Computed values

Formula; Symmetry; Case; Functional; Remark; Computed electronic band gap [eV]; measured
Ba1 Sn2; No. 191; -; OFR2; -; 0.00; -
HgSiCl6; R-3; -; DD-r²SCANH; -; 3.33; -
B4 Nb1 Sr1; No. 191; -; HSE03; -; 0.00; -
Bi1 Cu4 In3; No. 8; -; HSE06; -; 0.00; -
antimony pentachloride (SbCl5); No. 194; -; DD-RSH-CAM; -; 5.22; -
Co1 Ge1 Rh1 Ti1; No. 160; -; r2SCAN; -; 0.50; -
Se3 Sn4 Te1; -; nanosheet; PBEsol; -; 0.55; -
Cr1 Fe2 Ta4 Ti1; No. 123; -; r2SCAN; doubtful; 0.00; -
CZTS (Cu2ZnSnS4); No. 26; -; mBJ; -; 0.21; -
Al5 As1 Ga1 P5; No. 25; -; PBEsol; -; 1.31; -
Pd2 Pt6 Zr1; No. 44; -; vdW-DF-cx; -; 0.00; -
Ag1 Li2 S3 Se1 Ta1; No. 9; -; HSE06; -; 1.51; -
Mg2GaVO6; R3; -; DSH; -; 4.48; -
Cs2Cu2Cd2Se3S; Cm; +1.5% uniaxial strain along [100]; M06-SX; -; 3.06; -
Au1 Br6 Cu1; No. 148; -; B3PW91; doubtful; 0.75; -
Cs1 S2 Sc1; No. 194; at 1.5 GPa; r²SCAN+SOC; -; 1.98; -
tetragonal Ru2Si3; P-4c2; -; HSE06; -; 0.89; band gap = 0.44 eV (tetragonal, high-temperature phase, above 1200 K, high-temperature resistivity)
Ga1 Mn1 Nb1; No. 107; -; WC; -; 0.00; -
Y2PdMn3Al4; P-4m2; -; HSE12; -; 0.00; -
Al1 Ga3 S4 Sn4; No. 6; -; HSEsol; -; 0.00; -
Al1 Lu2 O6 Sc1; No. 12; +3% uniaxial strain along [010], other dimensions held; HSE06; -; 5.42; -
S3 Sn1 Sr2; No. 12; -; HSE06; -; 2.72; -
Cd2 S2 Se1 Zn1; No. 156; at 4.5 GPa; PBEsol; -; 0.66; -
Au1 Bi2 F1 S3; No. 11; on the lattice of AgBi2S3F; PBEsol+D3; -; 0.00; -
Cl4 Xe1; No. 87; at 4 GPa; HSE06+D3(BJ); -; 2.68; -
Al1 In1 Sb2; No. 156; -; WC; -; 0.32; -
Se5 Te3 W4; No. 8; -; LDA; -; 0.85; -
vacancy-ordered double perovskite Cs2TeCl6; Fm-3m; -; GLLB-SC; -; 4.36; optical gap = 3.15 eV (powder, 300 K, UV-vis absorption)
Ba2 Nb1 O4; No. 139; -; HSEsol; -; 0.00; -
Hf1 Ni4 Pt1; No. 216; +3.38% shear strain between [001] and [110]; vdW-DF2; -; 0.00; -
C1 Mo1 N1 Zr1; No. 99; -; HSE06; -; 0.00; -
anatase titanium dioxide; No. 141; -0.5% uniaxial strain along [100]; revM06; -; 5.84; unstrained TiO2 (anatase, I41/amd): band gap = 3.15 eV